First-principles data

We ran GW (G0W0 from PBE) on gallium sulfide (Ga$_{2}$S$_{3}$) in Imm2, No. 44 (pressurized to 4 GPa) and found that its theoretical smallest direct gap is 2.795 eV. Experimentally, Ga2S3 (Cc) at ambient pressure has a band gap of 3.2 eV.
We ran GGA-PBE on zinc blende NbN and found that its density of states within about 0.2 eV of the Fermi level is 0.693 states/eV per atom, its mean Fermi velocity is 3.721 10⁵ m/s, its shear modulus (Hill average) is 28.57 GPa, its Young's modulus (Hill average) is 82.28 GPa, its energy relative to the WC type structure is 420.4 meV/atom and its Poisson's ratio (Hill average) is 0.440. Experimentally, NbN (hexagonal epsilon-NbN, P63/mmc) has a Poisson's ratio of 0.272 (ceramic, 300 K, ultrasonic interferometry). Experimentally, NbN (phase not stated) has a shear modulus of 156 GPa (isotropic average). Experimentally, NbN (ε, hexagonal, P63/mmc) has a Young's modulus of 483.4 GPa.
We ran r²SCAN on MgBa$_{2}$TeO$_{6}$ in Fm-3m, No. 225 and found that its lattice constant a is 8.138 Å, its density is 6.441 g/cm³ and its mean distance to the nearest neighbour is 2.146 Å.
We ran PBE+U on lutetium vanadium silver oxide (LuV$_{4}$Ag$_{3}$O$_{12}$) in C2/m, No. 12 and found that its net moment is 0.01 μB per atom.
We ran GGA-PBE on K2PtC2 in P-3m1 (remark: doubtful) and found that its hole mass (harmonic mean over directions) is 0.490 m_e.
When WO3 in Pm-3m (+1.5% biaxial strain in the (001) plane) is calculated with BLYP, the volume is 14.9 Å³ per atom. In the lab, unstrained WO3 (P21/c) shows a volume of 13.24 Å³/atom (diffraction).
We ran GGA-PBE on scandium gallium aluminum oxide (ScGaAl$_{2}$O$_{6}$) in R3, No. 146 and found that its density is 4.453 g/cm³, its mean distance to the nearest neighbour is 1.928 Å, its lattice constant a is 5.032 Å, its lattice constant c is 13.50 Å and its mean distance from the Sc site to its 6 nearest neighbours is 2.120 Å.
When ScB7N8 in Cm (+2% uniaxial strain along [010]) is calculated with SevenNet-0+D3(BJ) (machine-learned potential), the volume is 9.4 Å³ per atom.
When lanthanum yttrium lutetium oxide (LaY$_{2}$LuO$_{6}$) in P3m1, No. 156 is calculated with HSE06@PBE, the theoretical band gap is 5.94 eV.
We ran DFT-LDA on barium lead zirconium oxide (BaPbZr$_{2}$O$_{6}$) in Cm, No. 8 and found that its mean electron mass is 0.62 electron masses.
We ran PET-MAD-S 1.6 (machine-learned potential) on GeSSe in C2, No. 5 (atomic ordering with C2 symmetry) and found that its shear modulus (Hill average) is 15.26 GPa, its Young's modulus (Hill average) is 37.49 GPa, its highest zone-centre vibration of the computed cell is 384.7 cm⁻¹ and its energy relative to the I212121 order is 1.112 meV/atom.
We ran GGA-PBEsol on copper titanium oxide (CuTiO$_{2}$) in R-3m, No. 166 and found that its lowest optical phonon at the zone centre (negative if imaginary) is 129.6 cm⁻¹.
We ran DFT-LDA on Sn$_{2}$CGe in P3m1, No. 156 (remark: doubtful) and found that its density of states within about 0.2 eV of the Fermi level is 0.209 states/eV per atom and its mean Fermi velocity is 4.266 10⁵ m/s.
We ran GGA-PBE on scandium gallium nitride (Sc$_{2}$GaN$_{3}$) in P-3m1, No. 164 and found that its bulk modulus is 202 GPa.
We ran GGA-PBE on Y4HfZrO10 in Amm2 (+2.25% biaxial strain in the (100) plane, other dimensions held) and found that its hole mass (harmonic mean over directions) is 1.729 m_e, its energy relative to the unstrained cell is 15.46 meV/atom and its mean in-plane stress, positive in tension is 6.879 GPa.
When Si$_{2}$CN$_{4}$ in Aea2, No. 41 (biaxially strained by -1.2% in the (001) plane) is calculated with MACE-MPA-0+D3(BJ) (machine-learned potential), the volume is 13.2 Å³ per atom.
When hafnium cobalt nickel silicide (HfCoNiSi$_{2}$) in F222, No. 22 (atomic ordering with I-4m2 symmetry) is calculated with GGA-PBE, the density of states within about 0.4 eV of the Fermi level is 0.603 states/eV per atom, the spin polarisation near the Fermi level is -1.09 % and the largest spin moment on one atom is 0.525 μB.
We ran GGA-PBEsol on ScInAlN3 in P3m1 (on the lattice of ScInGaN3) (remark: without LO-TO splitting) and found that its top optical phonon is 635 cm⁻¹.
When barium zirconium titanium oxide (Ba$_{2}$ZrTiO$_{6}$) in Fm-3m, No. 225 (biaxially strained by +0.5% in the (001) plane) is calculated with SCAN, the volume is 13.8 Å³ per atom.
We ran PBE+D3(BJ) on HgZnSeTe in P3m1, No. 156 and found that its volume is 28.9 Å³ per atom.
When Y2In3GaN6 in Cm is calculated with PET-MAD-S 1.6 (machine-learned potential), the bulk modulus is 129 GPa.
When intermetallic ZrAl in R-3m, No. 166 is calculated with MACE-MPA-0 (machine-learned potential), the volume is 19.8 Å³ per atom.
We ran HSEsol on a 2D sheet of platinum telluride (PtTe$_{2}$) and found that its theoretical band gap is 1.13 eV.
When a sheet of AuAlSe2 is calculated with GGA-PBE (remark: doubtful), the electron affinity is 4.61 eV.
We ran MS2 on ZrNb2RuSi4 in Pm and found that its density of states within about 0.2 eV of the Fermi level is 0.565 states/eV per atom.
We ran PET-OMat-S (machine-learned potential) on intermetallic WCr$_{7}$ in P2/m, No. 10 (remark: without LO-TO splitting) and found that its top optical phonon is 330 cm⁻¹.
We ran DFT-LDA on wurtzite HgTe (biaxially strained by -0.75% in the (11-20) plane) and found that its volume is 33.4 Å³ per atom. When unstrained HgTe (F-43m) is measured, the volume is 34.01 Å³/atom (diffraction).
When LiOH in P4/nmm, No. 129 ((001) biaxial strain, ε$_{∥}$ = +2%, ε$_{⊥}$ = 0) is calculated with PET-OMat-S+D3(BJ) (machine-learned potential), the energy relative to the unstrained cell is 2.180 meV/atom and the mean in-plane stress, positive in tension is 1.853 GPa.
We ran GGA-PBEsol on calcium gallium sulfide (CaGa$_{2}$S$_{4}$) in Cccm, No. 66 (+0.75% axial strain in the [100] direction) and found that its longest distance from Ca to its first shell of neighbours is 3.010 Å and its mean transverse strain is -0.183 %.
When In$_{2}$Al$_{3}$PAs$_{4}$ in Cm, No. 8 is calculated with GGA-PBE, the lowest optical phonon at the zone centre (negative if imaginary) is 53.05 cm⁻¹.
We ran GLLB-SC on hexagonal GeSb4Te7 in P-3m1 (-0.8% biaxial strain in the (0001) plane) and found that its theoretical smallest direct gap is 0.434 eV.
We ran PBE+D4 on cubic LaAlO3 in Pm-3m (+1% biaxial strain in the (111) plane) and found that its volume is 11.0 Å³ per atom. Experimentally, unstrained LaAlO3 (Pm-3m) has a volume of 11.08 Å³/atom (diffraction).